Calculated properties

| Crystal | Space group | Case | Theory | Remark | Result | expt. |
|---|---|---|---|---|---|---|
| BiPd₆As | R3̄m | uniaxial strain ∥ [0001]: -0.75% | MACE-MPA-0 (machine-learned potential) | - | cell volume per atom 16.8 Å^3/atom | - |
| Mg4GaIn5 | P4/mmm | - | SevenNet-0 (machine-learned potential) | - | cell volume per atom 23.7 Å^3/atom | - |
| H₄MnAs₃NS₆ | R3 | - | r2SCAN+rVV10 | - | hole eff. mass (directional harmonic avg.) 1.773 m_e; largest atomic spin magnetic moment 4.419 μB | - |
| In4BSb2As3 | R3m | - | HSE06 | - | D(E) averaged from about 0.2 eV below to about 0.2 eV above EF 0.082 states/eV per atom | - |
| TiIrRhGa | I-4m2 | - | PBEsol | without LO-TO splitting | ω_max(Γ) 260 cm^-1 | - |
| Pt₈Ti | I4/mmm | uniaxial strain ∥ [110]: -1% | GFN1-xTB (tight binding) | - | cell volume per atom 16.8 Å^3/atom | unstrained Pt8Ti (I4/mmm): volume = 14.96 Å³/atom (diffraction) |
| LiO₂I | C2/c | - | MACE-MPA-0 (machine-learned potential) | without LO-TO splitting | ω_max(Γ) 532 cm^-1 | - |
| L12 Pd₃Fe | - | uniaxial strain ∥ [110]: -2.4% | PBEsol | - | calculated density 11.18 g/cm3; average distance from each atom to its closest neighbor 2.644 angstrom; shortest Pd–neighbor distance in the first coordination shell 2.644 angstrom; maximum first-shell Pd–neighbour separation r_max 2.713 angstrom; strain averaged over the two transverse directions 0.738 % | - |
| AlFe₂Re | F4̄3m | - | PBEsol | - | c12 202.3 GPa; c44 142.5 GPa; largest atomic spin magnetic moment 1.810 μB; Poisson's ratio (Voigt–Reuss–Hill average) 0.337 | - |
| CoFeNi₂ | I4̄m2 | - | PBEsol | - | D(E) averaged from about 0.2 eV below to about 0.2 eV above EF 1.027 states/eV per atom; average band velocity magnitude at EF 2.545 10⁵ m/s; spin polarization around the Fermi energy -65.77 %; largest atomic spin magnetic moment 2.586 μB; MAE (positive for easy axis) 0.010 meV atom⁻¹; Ku 0.158 MJ/m³ | Fe0.25Co0.25Ni0.5 (alloy, Fm-3m): magnetic anisotropy constant = 0.0004 MJ/m³ (293 K, K1; composition in %) |
| Ga₅Ag | I4/mcm | - | HSE06 | - | softest optical mode frequency at q = 0 (negative if unstable) 24.99 cm^-1 | - |
| ordered Mg₀.₂₅Cd₀.₂₅Zn₀.₂₅Hg₀.₂₅Te | Pmm2 | uniaxial strain ∥ [010]: -1% | r2SCAN | - | hole eff. mass (directional harmonic avg.) 0.242 m_e; elastic strain energy 0.506 meV atom⁻¹; axial stress under uniaxial loading (tensile positive) -0.458 GPa | - |
| cinnabar-type HgO | - | under biaxial strain of -1.5% in the (101̄0) plane | vdW-DF-C09 | - | elastic strain energy 1.943 meV atom⁻¹; average in-plane stress (σxx + σyy)/2 (tensile > 0) -1.412 GPa | - |
| Ga₆InP₇ | I4̄m2 | under biaxial strain of +2% in the (110) plane | r2SCAN | - | hole eff. mass (directional harmonic avg.) 0.225 m_e; elastic strain energy 6.918 meV atom⁻¹; average in-plane stress (σxx + σyy)/2 (tensile > 0) 2.693 GPa | - |
| CoRuMo | Amm2 | under biaxial strain of -0.5% in the (001) plane | r2SCAN | - | cell volume per atom 13.0 Å^3/atom | - |
| Sc4SeS3 | Cmmm | - | PBEsol | - | formation enthalpy -1.95 eV atom⁻¹ | - |
| Pd6NiAg | P4/mmm | +1% uniaxial strain along [001] | PBEsol | - | cell volume per atom 14.3 Å^3/atom | - |
| Al₃Ru₄Nb | P4/mmm | - | PBEsol | - | cell volume per atom 13.8 Å^3/atom | - |
| Fe3Co2 | P-3m1 | -3% biaxial strain in the (0001) plane | PBEsol+DMFT | - | long-time d-shell moment in the paramagnet (maximum over sites) 2.270 μB; largest instantaneous d-shell magnetic moment 2.580 μB | - |
| Mo₂V₇ | C2/m | - | optB88-vdW | - | cell volume per atom 13.9 Å^3/atom | - |
| BiAgCs₂Cl₆ double perovskite | Fm3̄m | -2.25% biaxial (001) strain at constant perpendicular cell length | GW (G0W0@r2SCAN) | - | calculated band-gap energy 3.29 eV | unstrained BiAgCs2Cl6 (double perovskite, Fm-3m): band gap = 2.77 eV |
| MgCu2GeTe4 | Fmm2 | - | r2SCAN | - | a 8.717 angstrom; unit-cell parameter b 8.719 angstrom; c 11.97 angstrom; calculated density 5.364 g/cm3; average distance from each atom to its closest neighbor 2.610 angstrom | - |
| SbAs₃Se₂Te₄ | Pm | - | r2SCAN+D3(BJ) | - | photon energy at which the absorption coefficient reaches 10 μm⁻¹ 0.922 eV; reflectivity at 589 nm 67.97 %; refractive index at a wavelength of 589 nm 5.842; refractive index at a wavelength of 193 nm 0.897; 193 nm extinction coefficient 1.317 | - |
| Cu₂Pt₃ | R3̄m | under 10 GPa | r2SCAN | - | D(E) averaged from about 0.2 eV below to about 0.2 eV above EF 0.728 states/eV per atom | - |
| SO₂Cl₂ | Fdd2 | under 1 GPa | r2SCAN+rVV10 | doubtful | electron effective mass 1.67 m_e | - |
| LaScO | P4/nmm | - | MACE-MPA-0 (machine-learned potential) | - | c44 5.17 GPa; Poisson's ratio (Voigt–Reuss–Hill average) 0.340; polycrystalline longitudinal sound velocity 3.649 km s⁻¹; polycrystalline transverse sound velocity 1.798 km s⁻¹; ΘD (elastic) 203.7 K | - |
| CrNaSe₂ | P3̄m1 | under 1.5 GPa | PBEsol | - | a 3.679 angstrom; c 6.735 angstrom; calculated density 4.900 g/cm3; average distance from each atom to its closest neighbor 2.619 angstrom; shortest Na–neighbor distance in the first coordination shell 2.931 angstrom; maximum first-shell Na–neighbour separation r_max 2.931 angstrom | - |
| Na2MnS2 | Ibam | on the lattice of Na2CoS2 | HSE06 | doubtful: it relaxed to a cell whose proportions differ from the given one's by over 8% | magnetization M 1.00 Bohr magnetons per atom | - |
| Ni₃Pt₂Mo₃Mn₂ | P4/mmm | - | MACE-MPA-0 (machine-learned potential) | - | cell volume per atom 13.8 Å^3/atom | - |
| ordered TiVSi₂As₁.₅P₀.₅ | I4mm | - | PBEsol | - | softest optical mode frequency at q = 0 (negative if unstable) 132.6 cm^-1 | - |
| SnCdAg₂Te₄ | I4̄2m | uniaxial strain ∥ [001]: -1% | r2SCAN | - | cell volume per atom 33.9 Å^3/atom | - |
| GaAg₈ | I4/mmm | - | PBEsol | - | softest optical mode frequency at q = 0 (negative if unstable) 82.64 cm^-1 | - |